TiSSe (space group I2_12_12_1) by HSE06 -> calculated smallest direct gap 2.195 eV
Y2CAt2 (space group P-3m1) by HSE06+D3(BJ) -> calculated smallest direct gap 1.597 eV
InCd2NaS4 (space group I-42m), cell parameters taken from AgCd2InS4 by HSE06 -> calculated smallest direct gap 2.720 eV
GaAgSe2 (space group R-3m) by HSE06 -> calculated smallest direct gap 1.186 eV [experiment: GaAgSe2 (I-42d): band gap 1.83 eV]
GeO2 (space group C2/m), uniaxial ε_[001] = +1%, ε_⊥ = 0 by optB88-vdW -> calculated smallest direct gap 3.678 eV [experiment: unstrained GeO2 (rutile, P42/mnm): band gap 4.68 eV]
B7N3P3As (space group Imm2), at a pressure of 4 GPa by TASK -> calculated smallest direct gap 0.509 eV
AlIn5As2P4 (space group P1), (010) in-plane biaxial strain of +1% by TPSSh -> calculated smallest direct gap 1.308 eV
C6H2B2Cl2O4 (space group P-1), at 2 GPa by HSE06+D3 -> calculated smallest direct gap 4.511 eV